GaAs by G0W0@HSE06 with spin-orbit coupling => signed inversion gap at the G0W0 level (negative when bands are inverted) 1.63 eV, class margin from G₀W₀ quasiparticle energies 1.63 eV
La10Si8O3 in P6/mmm, hexagonal by r²SCAN => atomic volume 23.3 A^3/atom [measured: volume = 23.25 Å³/atom (298 K, diffraction)]